Crystal	Space group	Functional	Remark	Result	experiment
perovskite NdGaO$_{3}$	-	vdW-DF2	without LO-TO splitting	highest Γ-point phonon frequency 581 1/cm	-
orthorhombic SnSe	Pnma, #62	r2SCAN+D3	-	high-frequency dielectric constant ε$_{∞}$ 14.8	electronic permittivity 16 (single crystal, along c, 295 K, far-infrared reflectance)
NbNi$_{3}$	Pmmn, #59	HSE06+D3	-	E$_{form}$ -0.3 eV per atom	formation enthalpy -130 kJ/mol (give or take 0.049, by calorimetry)
Fe3Al2Si3O12	Ia-3d	r2SCAN+D3	D3 may have made this false	cell volume per atom 9 Å^3/atom	volume 9.54 Å³/atom (100 K, diffraction)
calcite-type FeCO$_{3}$	-	HSEsol	-	Fe spin moment 3.47 μB	ordered moment 5 μB (calcite type, for Fe, neutron diffraction)
demicheleite-(Cl) (BiSCl)	Pnma, #62	DFT-r2SCAN	-	cell volume per atom 27 Å^3/atom	volume 25.33 Å³/atom (diffraction)
PbCu$_{2}$O$_{2}$	C2/c, #15	DFT-HSE06	-	E$_{form}$ -0.7 eV per atom	-
PbBrF	P4/nmm, #129	r2SCAN+rVV10	-	calculated energy band gap 2.9 eV	-
B1 YN	-	DFT-PBE	-	E$_{form}$ -1.7 eV per atom	formation enthalpy -71.5 kcal/mol (fcc, 298 K)
half-Heusler TiCoSb	-	r2SCAN0	-	single-crystal elastic constant C33 185 GPa; single-crystal elastic constant C44 71.5 GPa; single-crystal elastic constant C66 71.5 GPa	-
C15 CePt$_{2}$	-	DFT-PBE	-	Ce spin moment 0.78 μB	-
B1 RbF	-	r2SCAN+D3	-	highest Γ phonon frequency (with NAC) 278 1/cm; LO phonon frequency at Γ 278 1/cm	zone-centre LO phonon 286 cm⁻¹ (NaCl structure, 80 K, inelastic neutron scattering)